tetragonal BaCuTeF (P4/nmm, #129) | vdW-DF3-opt2 | average volume per atom: 22.5 Å3/atom
D03 Fe₃Al | DFT-PBEsol | formation enthalpy: -0.16 eV/atom; vs observed: formation enthalpy = -78 kJ/mol (assessed experimental data)
orthorhombic Ba₅In₄Te₄S₇ (Imm2, #44) | revPBE | average volume per atom: 34.1 Å3/atom; vs observed: volume = 31.43 Å³/atom (293 K, diffraction)
auricupride (Cu₃Au) | BEEF-vdW | formation enthalpy: -0.03 eV/atom; vs observed: formation enthalpy = -29 kJ/mol (320 K)